Simulation summary

According to HSE, Nb2IrCo3 (R-3m, No. 166) (on the lattice of Zr2IrCo3) (remark: doubtful: the cells may be in different spin or electronic states, so their differences needn't come from the stated change; without LO-TO splitting) has a highest zone-center phonon frequency of 372 cm⁻¹. At the GGA-PBEsol level, CoPt (P4/nmm, No. 129) shows a lowest optical phonon at the zone centre (negative if imaginary) of 89.96 cm⁻¹. According to PET-OMat-S (machine-learned potential), CuAgSb (P4/nmm, No. 129) has a volume of 18.8 Å³ per atom. At the GGA-PBEsol level, CdSiPAs (I212121, No. 24) (remark: without LO-TO splitting) shows a highest zone-center phonon frequency of 458 cm⁻¹. At the GGA-PBEsol level, PdCuGa2 (Fm-3m) shows a resistivity times mean free path, ρλ (mean over directions) of 10.30 10⁻¹⁶ Ω m². At the LDA level, 1T-PdS2 (on the lattice of PdSe2) shows a theoretical band gap of 0.00 eV. Measurements on unstrained PdS2 (Pbca) find a band gap of 0.8 eV (powder, upper end of quoted experimental range 0.7-0.8 eV). At the PBEsol0+SOC level, LiCa2AgI6 (R3, No. 146) shows a theoretical band gap of 4.58 eV. At the r²SCAN level, Mg2GeO4 (P-3m1) (on the lattice of Mg2SiO4) (remark: without LO-TO splitting) shows a highest zone-center phonon frequency of 869 cm⁻¹. Measurements on unstrained Mg2GeO4 (Fd-3m) find a highest zone-centre phonon of 777 cm⁻¹ (powder, Raman).